DFT results

## Sc2FeCuCo4C2 in I4/mmm, at 8 GPa
HSE results
V/N: 10.6 Å^3/atom

## trigonal PSi in P-3m1, no. 164, +2% biaxial strain in the (0001) plane
r2SCAN+rVV10 results
V/N: 21.1 Å^3/atom
experiment: unstrained PSi (Cmc21): volume = 20.64 Å³/atom (293 K, diffraction)

## MgY3N in Pm-3m
PET-MAD-S 1.6 (machine-learned potential) results
V/N: 23.1 Å^3/atom

## tetragonal AgGaSn2 in P4/mmm, no. 123
r2SCAN+rVV10+SOC results
V/N: 21.9 Å^3/atom

## tetragonal CaF2 in P42/mnm, no. 136
r²SCAN results
V/N: 15.8 Å^3/atom
experiment: CaF2 (Fm-3m): volume = 13.58 Å³/atom (diffraction)

## Ir3NiSi2 in P-4m2
GGA-PBEsol results
V/N: 14.1 Å^3/atom

## YAu5 in P-62m
revTPSS results
V/N: 18.5 Å^3/atom

## cubic AlCu7 in Fm-3m, no. 225
vdW-DF3-opt1 results
V/N: 11.7 Å^3/atom

## cubic Cs2IrNaO6 in Fm-3m, no. 225
HSE results
V/N: 16.6 Å^3/atom

## tetragonal GaHfMoZr in P4mm, no. 99
GGA-PBEsol results
V/N: 18.0 Å^3/atom

## tetragonal O3W in P-421m, no. 113
rVV10 results
V/N: 14.5 Å^3/atom
experiment: O3W (P21/c): volume = 13.22 Å³/atom (diffraction)

## gamma-CdH2O2
r²SCAN results
V/N: 10.0 Å^3/atom
experiment: volume = 9.85 Å³/atom (diffraction)